{"compound": "MgBi2TeO6", "space_group": "R-3, #148", "method": "hybrid DFT (HSE06)", "calculated band-gap energy [eV]": 2.11}
{"compound": "LiSb5S8", "space_group": "P-1, #2", "method": "hybrid DFT (HSE06)", "calculated band-gap energy [eV]": 1.81}
{"compound": "Na3AgO2", "space_group": "Ibam", "method": "hybrid DFT (HSE06)", "calculated band-gap energy [eV]": 2.28}
{"compound": "ZrTiO4", "space_group": "I-4m2", "expt.": "ZrTiO4 (alloy, Pbcn): band gap 3.65 eV (diffuse reflectance at room temperature)", "method": "DFT (r2SCAN)", "calculated band-gap energy [eV]": 2.62}
{"compound": "AlAuS2", "space_group": "R-3m, #166", "method": "G0W0 with spin-orbit coupling", "calculated band-gap energy [eV]": 2.73}
{"compound": "TaNaSe2", "space_group": "P63/mmc, #194", "method": "hybrid DFT (HSE06)", "calculated band-gap energy [eV]": 0.91}
{"compound": "BiPb2TlTe4", "space_group": "Cmmm, #65", "method": "hybrid DFT (HSE06)", "calculated band-gap energy [eV]": 0.83}
{"compound": "Ge2SbTe3Cl", "space_group": "R3m, #160", "method": "hybrid DFT (HSE06)", "calculated band-gap energy [eV]": 1.00}
{"compound": "hexagonal Ge2Sb2TeSe4", "space_group": "P-3m1, #164", "method": "G0W0 with spin-orbit coupling", "calculated band-gap energy [eV]": 0.63}
{"compound": "TlSbP2Se6", "space_group": "Pc, #7", "expt.": "TlSbP2Se6 (P21): band gap 1.68 eV (powder, diffuse reflectance)", "method": "r²SCAN+rVV10", "calculated band-gap energy [eV]": 1.09}
{"compound": "BiSb2TeBr", "space_group": "R3m, #160", "method": "rev-vdW-DF2", "calculated band-gap energy [eV]": 0.05}
{"compound": "KSeO2F", "space_group": "P21/m", "method": "hybrid DFT (HSE06)", "calculated band-gap energy [eV]": 4.78}